Simulation summary

Within vdW-DF-cx, triclinic cupric tungstate in P-1, No. 2 is found to have a spin moment at the Cu site of 0.55 Bohr magnetons. In the lab, it shows an ordered moment of 0.67 μB (triclinic cuproscheelite, for Cu).